Computed values

We ran DFT-PBEsol on glaserite-type K$_{1.5}$Na$_{0.5}$SeO$_4$ (remark: doubtful) and found that its hole mass (harmonic mean over directions) is 5.682 m_e.
When Li3Ga2AlO6 in C2/m is calculated with DFT-PBEsol, the static permittivity is 14.4.
When a 2D sheet of BiSbTe$_3$ in #160 (N = 3 layers) is calculated with PBE0@PBE (remark: doubtful), the electron affinity is 4.02 eV.
We ran r2SCAN+rVV10 on Hf$_8$C$_5$ in #166 and found that its density of states within about 0.4 eV of the Fermi level is 0.371 states/eV per atom.
We ran HSE06@PBE on neutral V$_{F}$ (site 4 of 4) in CsAs$_4$F$_{13}$ in #82 (supercell of 36 atoms) (remark: doubtful) and found that its calculated widest gap near the Fermi level is 2.676 eV.
When the (11-20) surface of GaAlAsSb in P3m1 (8.3 Å film) is calculated with DFT-r2SCAN (remark: doubtful: it includes the strain energy of another functional's geometry), the surface energy is 0.55 J/m².
We ran SevenNet-0 (machine-learned potential) on Cs$_2$PbCdBrCl$_5$ in #47 (remark: doubtful: the cell and its end members may not have kept one structure) and found that its energy of mixing from Cs2PbCdBr6 and Cs2PbCdCl6 in the P4/mmm structure is -3.451 meV/atom.
When a (100)-oriented surface of CsMnP in #129 (7.6 Å thick layer) is calculated with DFT-PBEsol, the net moment is 0.71 μB per atom.
We ran GFN1-xTB (tight binding) on In$_{Ge}$ in ordered Ge$_{0.125}$Si$_{0.875}$ in #146 (1 in every 4 substituted) and found that its density of states within about 0.4 eV of the Fermi level is 0.263 states/eV per atom.
When Mo substituting for Hf in HfZrTi2N4 in I4/mmm (1 in 4) is calculated with DFT-PBEsol, the lattice constant a is 4.379 Å, the lattice constant c is 8.735 Å, the mean distance from the doped site to its 6 nearest neighbours is 2.190 Å and the change in volume per atom is -1.011 %.
We ran DFT-PBE on a (010)-oriented surface of titanium(IV) oxide-II (11.0 Å thick layer) and found that its calculated band gap is 2.61 eV. In the lab, TiO2 (Pbcn) shows a band gap of 3.18 eV (powder, nanostructure, valence-loss EELS and UV-VIS diffuse reflectance).
We ran DFT-PBE on Au$_{Ag}$ in AgAl$_6$ in #148 (1 in every 4 substituted) and found that its density of states within about 0.4 eV of the Fermi level is 0.378 states/eV per atom.